NbSi [Pnma, orthorhombic]
functional: r²SCAN-L
formation energy: -0.50 eV per atom

In5As4Sb [R3m], -1.5% uniaxial strain along [11-20]
functional: r²SCAN
energy relative to the unstrained structure: 1.340 meV per atom
stress along the uniaxial loading direction (positive for tension): -1.046 GPa

BaCa8As5P [P1]
functional: r²SCAN
bulk modulus: 40 GPa

YRh2GeAs [I4mm]
functional: MACE-MPA-0 (machine-learned potential)
formation energy: -0.90 eV per atom

AuLi [P213, cubic]
functional: r²SCAN
near-Fermi-level density of states (DOS, window half-width ≈ 0.2 eV): 0.220 states/eV per atom

ordered Cd0.4Zn0.6S0.4Te0.6 [R3m, rhombohedral], (0001) biaxial strain, ε = +1.6%
functional: PET-OMat-S+D3(BJ) (machine-learned potential)
lowest optical phonon frequency at Γ (imaginary shown as negative): 25.40 1/cm

La2Rh2AlSi [P4mm, tetragonal]
functional: HISS
remark: without LO-TO splitting
ω_max(Γ): 337 1/cm

B2 cobalt monoaluminide, (111) biaxial strain, ε = +3%
functional: LDA
atomic volume: 11.4 Å³ per atom

ordered AlP0.5As0.5 [P21/m, monoclinic]
functional: evGW0@r²SCAN
calculated band gap: 0.97 eV

L12 TiNi3
functional: r²SCAN+rVV10
remark: doubtful: it includes the strain energy of another functional's geometry
formation energy: -0.45 eV per atom
measured: TiNi3 (P63/mmc): formation enthalpy -0.454 eV/atom (solution calorimetry in liquid Al)

Na2ZnSiSe4 [I-4, tetragonal]
functional: r²SCAN
atomic volume: 25.6 Å³ per atom

TiSiC2 [R3m], +1% uniaxial strain along [0001]
functional: SOGGA
atomic volume: 11.6 Å³ per atom

Ti3RePd2 [P4/mmm]
functional: r²SCAN
atomic volume: 15.5 Å³ per atom

MnRuRhGe [F-43m, cubic]
functional: PBEsol+SOC
near-Fermi-level density of states (DOS, window half-width ≈ 0.2 eV): 0.591 states/eV per atom
largest atomic spin magnetic moment: 3.325 μB
highest atom-resolved orbital moment mL in absolute value: 0.032 μB

hcp cadmium metal, -0.75% strain applied along the [11-20] axis
functional: r²SCAN
remark: doubtful
Fermi-surface average of vF: 12.64 10⁵ m/s

ordered MnFeIn1.5Ga0.5 [Fmmm, orthorhombic]
functional: PBEsol
remark: not the ground state
formation energy: 0.22 eV per atom